Calculated properties

We ran MACE-MPA-0 (machine-learned potential) on AgCsO (space group #63) and found that its E_form is -0.85 eV/atom.

We ran PET-MAD-S 1.6 (machine-learned potential) on CsCl-type ruthenium monoaluminide (-1.5% biaxial strain in the (111) plane) (remark: without LO-TO splitting) and found that its highest optical phonon frequency at Γ is 346 1/cm.

We ran MACE-MPA-0 (machine-learned potential) on VNbTi2N4 (space group #160) and found that its minimum optical phonon frequency ω_min at the Γ point (imaginary modes negative) is 105.2 1/cm.

We ran DFT (PBE) on Ir2RuWO8 (space group #65) (-0.5% biaxial strain in the (010) plane) and found that its d_max from Ir to its first coordination shell is 2.018 Å and its (010) out-of-plane strain is 0.237 %.

When ZnSn5O6 (space group Cm) is calculated with DFT (PBE), the ⟨d_NN⟩ (Zn site, 4-fold coordination) is 2.020 Å.

When AlYN2 (space group #123) is calculated with DFT (PBEsol), the electron band mass is 0.10 m₀.

We ran DFT (PBE) on Pt (space group Fm-3m) and found that its second-order elastic constant C44 is 62.29 GPa, its Poisson's ratio from the Hill-averaged bulk and shear moduli is 0.400, its longitudinal sound speed in the polycrystalline material is 3.958 km/s, its transverse wave speed c_T in a polycrystalline solid is 1.617 km/s and its θ_D^el is 218.2 K. Experiment gives Pt (Fm-3m) a C44 of 76.5 GPa (single crystal, 300 K), a Poisson's ratio of 0.39 (298 K), a longitudinal speed of sound of 3.96 km/s (298 K), a transverse speed of sound of 1.76 km/s (polycrystal) and a Debye temperature of 229 K (calorimetric, low-temperature limit).

We ran PBE+D3 on GaHgTe2 (space group #187) (remark: doubtful: it includes the strain energy of another functional's geometry) and found that its E_form is -0.08 eV/atom.

We ran DFT (PBE) on ordered In0.5Al0.5N (space group #8) and found that its V/N is 13.1 Å³ per atom.

We ran MACE-MPA-0 (machine-learned potential) on Nb2VTaO10 (space group #1) (-3% biaxial strain in the (010) plane) and found that its V/N is 13.7 Å³ per atom.

We ran DFT (PBE) on CuCdGe2O6 (space group #146) and found that its density is 6.270 g/cm3, its mean nearest-neighbor separation is 1.955 Å, its lattice constant a is 5.121 Å, its c is 14.60 Å and its ⟨d_NN⟩ (Cu site, 3-fold coordination) is 2.062 Å.

We ran r2SCAN meta-GGA on Au2Th (space group #191) (at 4.5 GPa) and found that its lattice constant a is 4.745 Å, its c is 3.369 Å, its density is 15.82 g/cm3, its mean nearest-neighbor separation is 2.898 Å, its shortest Au–X distance (X in the first shell) is 2.739 Å and its d_max from Au to its first coordination shell is 2.739 Å. Experiment gives Au2Th (P6/mmm) at ambient pressure a = 4.747, c = 3.421 Å (diffraction).

We ran LAK on SnHfSi2O8 (space group #71) and found that its harmonic average of the effective mass of holes over crystal directions is 1.577 m₀.

When NiRu3GeSi3 (space group #6) is calculated with PET-OMat-S (machine-learned potential), the B_0 is 192 GPa.

We ran PW91 on Co2W2CS (space group #31) (remark: doubtful: it includes the strain energy of another functional's geometry) and found that its E_form is 0.14 eV/atom.

We ran SevenNet-l3i5 (machine-learned potential) on Pb3Sn2Si3 (space group #156) and found that its V/N is 32.9 Å³ per atom.

We ran DFT (PBEsol) on Al2TiLaO6 (space group #155) (at 7.5 GPa) and found that its lattice constant a is 5.156 Å, its c is 12.73 Å, its density is 5.723 g/cm3, its mean nearest-neighbor separation is 1.928 Å and its ⟨d_NN⟩ (Ti site, 12-fold coordination) is 2.592 Å.

When nickel monoxide (NiO) (space group #216) (on the lattice of ZnO) is calculated with DFT (PBEsol), the mean nearest-neighbor separation is 1.974 Å and the ⟨d_NN⟩ (Ni site, 4-fold coordination) is 1.974 Å.

When ordered In0.4Ga0.2Al0.4N (space group #160) is calculated with DFT (PBEsol), the electron band mass is 0.12 m₀.

When AgFeMn2O6 (space group R3) is calculated with HSE06 hybrid DFT, the net magnetization is 0.10 Bohr magnetons per atom.

We ran DFT (PBE) on SnZrBa2O6 (space group #225) and found that its theoretical bandgap energy is 3.77 eV. Measurements on BaZr0.5Sn0.5O3 (alloy, Pm-3m) find a band gap of 4.2 eV (UV-vis diffuse reflectance at room temperature).

When W2MoSi6 (space group C222) (+3% biaxial strain in the (001) plane) is calculated with DFT (PBE), the d_max from W to its first coordination shell is 2.767 Å and the (001) out-of-plane strain is -1.824 %.

We ran CHGNet 0.3.0 (machine-learned potential) on ordered GaP0.6As0.4 (space group #160) (-0.5% uniaxial strain along [0001]) and found that its strain energy E_s is 0.089 meV/atom and its uniaxial stress σ (positive in tension) is -0.258 GPa.

When Co6TaGe6 (space group #191) (+2% uniaxial strain along [1-100]) is calculated with r2SCAN meta-GGA, the density of states N(E) averaged over approximately E_F ± 0.4 eV is 0.587 states/eV per atom, the strain energy E_s is 4.440 meV/atom and the uniaxial stress σ (positive in tension) is 5.567 GPa.